Calculated properties

Crystal	Space group	Case	Theory	Remark	Result	lab value
CdCu2SiTeSe3	Cm	-	r²SCAN	-	electronic permittivity by r2SCAN 9.11	-
NiHgAsO4	P-1	-	r2SCAN+U	-	volume 14.4 Å³/atom	-
WRh2O6	P4_2/mnm	temperature: 300	Boltzmann equation in PET-MAD, on a structure that the potential relaxed and DFT didn't	-	share of the lattice thermal conductivity that is tunnelling between modes at 300 K by the Boltzmann equation in a learned potential 2.00 %; share of the heat-carrying phonons' scattering that is by four-phonon collisions at 300 K by the Boltzmann equation in a learned potential 4.0 %; free path beyond which half of the heat is carried at 300 K by the Boltzmann equation in a learned potential 85.9 nm; lattice thermal conductivity along a at 300 K by the Boltzmann equation in a learned potential 23.43 W/(m K); lattice thermal conductivity along b at 300 K by the Boltzmann equation in a learned potential 23.43 W/(m K); lattice thermal conductivity along c at 300 K by the Boltzmann equation in a learned potential 18.03 W/(m K)	-
Os3IrB4	P-6m2	-	r²SCAN	-	density 16.09 g/cm³; energy above competing phases 31 meV/atom; cohesive energy 7.27 eV/atom; states at Fermi level 0.25 per eV per atom	-
CoFeB2	Pmc2_1	-	r²SCAN	the magnetic order is undecided	largest atomic moment 1.76 μB; magnetisation 0.00 T; size of the spin polarisation at Fermi level 0.00 %; lead of parallel spins over the best other order -3 meV per magnetic atom	-
Sc2Mn5S8	I4/mmm	-	r²SCAN	-	bulk modulus 81 GPa	-
GeIrS	P2_1/c	temperature: 300, grain: 20	Boltzmann equation in PET-MAD, on a structure that the potential relaxed and DFT didn't	-	mean lattice thermal conductivity at 300 K by the Boltzmann equation in a learned potential 19.71 W/(m K); lattice thermal conductivity in its best direction at 300 K by the Boltzmann equation in a learned potential 21.37 W/(m K); lattice thermal conductivity in its worst direction at 300 K by the Boltzmann equation in a learned potential 17.52 W/(m K); ratio of the best direction's lattice thermal conductivity to the worst's at 300 K by the Boltzmann equation in a learned potential 1.22; mean lattice thermal conductivity with one isotope of each element at 300 K by the Boltzmann equation in a learned potential 20.10 W/(m K); mean width of the phonons, as a share of their frequency, at 300 K by the Boltzmann equation in a learned potential 0.65 %	-
Sn2SbSe	R-3m	-	r²SCAN	-	shear modulus 14 GPa; Young's modulus 38 GPa	-
Sc2Se3	R-3m	-	r²SCAN	-	density 4.34 g/cm³; energy above competing phases 66 meV/atom; cohesive energy 5.03 eV/atom	Sc2Se3 (Fddd): cohesive energy 4.91 eV per atom (heats of formation); Sc2Se3 (Sc2S3 type, orthorhombic, Fddd): density 4.55 g/cm³ (298 K)
Ni3P	P-3c1	-	r²SCAN	-	shear modulus 79 GPa; Young's modulus 213 GPa	-
NbAc3O7	Cmm2	-	r²SCAN	-	volume 16.7 Å³/atom	-
WC-type MoN	-	-	GGA-PBEsol	-	shear modulus 186 GPa; Young's modulus 480 GPa	MoN (P63mc): shear modulus 190 GPa (ultrasonic sound velocities)
KGa3Al2SnP6	P3m1	-	Boltzmann equation in the hybrid HSE06	-	share of the lattice thermal conductivity that is tunnelling between modes at 300 K by the Boltzmann equation in HSE06 0.75 %; ratio of the lattice thermal conductivity in HSE06 at 300 K in the best direction to that in the worst 7.3; lattice thermal conductivity in HSE06 at 300 K in the worst direction 2.45 W/(m K); mean width of the phonons, as a share of their frequency, in HSE06 at 300 K 0.6 %; mean lattice thermal conductivity at 300 K by the Boltzmann equation in HSE06 12.74 W/(m K)	-
Ag2ZnO2	P21/c	-	perturbation theory (r2SCAN)	-	electronic permittivity, as AMSET was given it 6.5	-
BiMg2KSe	P2_1/m	-	HSE06 with spin-orbit coupling, on the junction's k-mesh	-	calculated band gap of the junction's crystal, with spin-orbit coupling 1.60 eV	-
BaSr2As2O8	R-3m	-	r²SCAN	-	density 5.23 g/cm³; energy above competing phases 10 meV/atom; cohesive energy 5.13 eV/atom	-
Sc31N32	Pm-3m	-	r²SCAN	the magnetic order is undecided	largest atomic moment 0.21 μB; magnetisation 0.03 T; size of the spin polarisation at Fermi level 0.00 %; lead of parallel spins over the best other order 3 meV per magnetic atom	-
YNb3O6	P-62m	-	HSE	-	calculated least direct gap 2.28 eV; density 6.10 g/cm³	-
GaBe2CuTe4	I-42m	temperature: 300	r²SCAN	-	lattice thermal conductivity in its best direction at 300 K by the Boltzmann equation in r2SCAN 20.51 W/(m K); mean lattice thermal conductivity with one isotope of each element at 300 K by the Boltzmann equation in r2SCAN 20.46 W/(m K); share of the heat-carrying phonons' scattering that is by four-phonon collisions at 300 K by the Boltzmann equation in r2SCAN 10.7 %; free path beyond which half of the heat is carried at 300 K by the Boltzmann equation in r2SCAN 156.7 nm; lattice thermal conductivity along a at 300 K by the Boltzmann equation in r2SCAN 20.51 W/(m K); lattice thermal conductivity along b at 300 K by the Boltzmann equation in r2SCAN 20.51 W/(m K)	-
Mn3TaO8	P1	-	HSE	-	volume 9.9 Å³/atom	-
NiLi2GeO4	P4_122	-	r²SCAN	-	formation energy -1.89 eV/atom	-
W2TaGeSi5	P4/nmm	-	r²SCAN	-	formation energy -0.28 eV/atom	-
BeZnS2	R3m	temperature: 300	r²SCAN	-	lattice thermal conductivity along c at 300 K by the Boltzmann equation in r2SCAN 22.69 W/(m K)	-
ordered Ga0.2Al0.8Sb(11-20) surface	R3m	-	r2SCAN+rVV10	-	surface energy 0.75 J/m2	-
ThNd7B48	Pm-3m	-	r²SCAN	-	volume 10.0 Å³/atom	-
HgGe6SiSb2	I-4m2	-	r²SCAN	-	magnetic moment 0.00 μB/atom	-
Sn6ON7	R3m	-	r²SCAN	-	density 7.21 g/cm³; energy above competing phases 157 meV/atom; cohesive energy 4.02 eV/atom; states at Fermi level 0.11 per eV per atom	-
TiMgB4	Pmmm	-	r²SCAN	-	density 3.57 g/cm³; energy above competing phases 60 meV/atom; cohesive energy 5.78 eV/atom; states at Fermi level 0.29 per eV per atom	-
HgO	P3221	-	r2SCAN+D4	-	density 10.97 g/cm³; energy above competing phases -405 meV/atom	density 11.14 g/cm³ (trigonal)
Mo2VTa3Si12	C222	non-spin-polarized	r²SCAN	-	formation energy -0.43 eV/atom	-
K2RuSn4	I4/mcm	-	r²SCAN	the magnetic order is undecided	largest atomic moment 0.22 μB; magnetisation 0.02 T; size of the spin polarisation at Fermi level 60 %; lead of parallel spins over the best other order 0.2 meV per magnetic atom	-
CaKHS	R3m	-	GGA-PBEsol	-	shear modulus 13 GPa; Young's modulus 32 GPa	-